Computed values

Compound & Symmetry & Case & Theory & Volume [Å3/atom] & observed \\
\hline
wurtzite CdO & P63mc & - & DFT-LDA & 15.4 & CdO (Fm-3m): volume 12.94 Å³/atom (diffraction) \\
hessite (Ag$_2$Te) & - & -0.8% (010) biaxial strain & PET-OMat-S (machine-learned potential) & 23.3 & unstrained Ag2Te (P21/c): volume 22.56 Å³/atom (297 K, diffraction) \\
TiTaC2 & R3m & - & DFT-LDA & 13.1 & - \\
Li2TaNbO6 & R-3 & - & PW91 & 10.9 & - \\
Fe3 Ni2 & C2/m, no. 12 & uniaxial strain ε = -1.5% along [001] & SevenNet-0 (machine-learned potential) & 11.2 & - \\
Co2 Mo1 P4 V1 & P$\bar{6}$m2, no. 187 & uniaxial strain ε = +1.5% along [0001] & DFT (PBE) & 13.1 & - \\
V$_2$AlC MAX phase & - & - & rVV10 & 12.1 & - \\
ordered Mg$_{0.25}$Zn$_{0.75}$O & P3m1, no. 156 & +1% (0001) biaxial strain & r2SCAN meta-GGA & 12.0 & - \\
HfSiO4 & P2 & - & SevenNet-l3i5+D3(BJ) (machine-learned potential) & 16.8 & HfSiO4 (I41/amd): volume 10.73 Å³/atom (diffraction) \\
CoAuRuAl & Pmmm & at 9 GPa & MACE-MPA-0 (machine-learned potential) & 13.4 & - \\
ordered Hf$_{0.5}$Ti$_{0.5}$N & C2, no. 5 & +2.4% (001) biaxial strain & PET-MAD-S 1.6 (machine-learned potential) & 11.0 & - \\
B3 Co1 Ni2 & Amm2, no. 38 & +1% (001) biaxial strain & SevenNet-l3i5 (machine-learned potential) & 8.1 & - \\
As1 Ga1 P2 Te6 & R3, no. 146 & - & DFT-LDA & 27.6 & - \\
CsCl-type LiAu & - & - & r2SCAN meta-GGA & 15.0 & - \\
beta-Sn$_3$N$_4$ & - & - & SevenNet-l3i5+D3(BJ) (machine-learned potential) & 17.0 & - \\
BaSrHf2O6 & Fm-3m & - & DFT (PBE) & 14.5 & - \\
cubic perovskite CsPbBr$_3$ & - & uniaxial strain ε = +2.4% along [110] & DFT (PBEsol) & 40.7 & unstrained CsPbBr3 (Pm-3m): volume 40.45 Å³/atom (diffraction) \\
Ge1 O8 Zr3 & Amm2, no. 38 & - & DFT-LDA & 10.7 & Ge1 O8 Zr3 (I-42m): volume 10.91 Å³/atom (diffraction) \\
Mo2 Re1 S8 W1 & Imm2, no. 44 & +0.8% (010) biaxial strain & PBE+D3(BJ) & 17.4 & - \\
Hf2 N4 Ti1 V1 & Cmmm, no. 65 & -1% (001) biaxial strain & MACE-MPA-0 (machine-learned potential) & 10.5 & - \\
ordered Ge$_{0.25}$Si$_{0.75}$ & P$\bar{4}$m2, no. 115 & - & GFN1-xTB (tight binding) & 22.6 & - \\
Cu2 K1 Nb1 Se4 & Ama2, no. 40 & -0.8% (001) biaxial strain & MACE-MPA-0 (machine-learned potential) & 27.2 & unstrained Cu2 K1 Nb1 Se4 (Ama2): volume 25.42 Å³/atom (diffraction) \\
C4 Pt1 Sn1 Ta4 & P3m1, no. 156 & pressurized to 4.5 GPa & DFT (PBEsol) & 15.2 & - \\
Fe1 Ni2 Pt1 & Pmmm, no. 47 & - & SevenNet-l3i5 (machine-learned potential) & 12.4 & - \\
Fe1 Mn3 Ni12 & P4/mmm, no. 123 & +3% (001) biaxial strain & DFT-LDA & 10.6 & - \\
ordered Zr$_{0.5}$Ti$_{0.5}$S$_2$ & P$\bar{3}$m1, no. 164 & - & DFT-LDA & 19.2 & - \\
TiMo2NiSi4 & Pm & -2% uniaxial strain along [100] & DFT (PBE) & 13.7 & - \\
Hg1 Pb2 Te3 & Immm, no. 71 & - & DFT (PBE) & 33.1 & - \\
Li1 O2 Sc1 & Pnma, no. 62 & - & SevenNet-0 (machine-learned potential) & 12.0 & - \\
CdHgSe2 & P-4m2 & at 3 GPa & DFT-LDA & 26.3 & - \\
Al9 Mn1 V1 Zn1 & P$\bar{6}$m2, no. 187 & - & DFT (PBE) & 15.8 & - \\
K3Li3Bi2 & P-6m2 & - & DFT (PBEsol) & 33.3 & - \\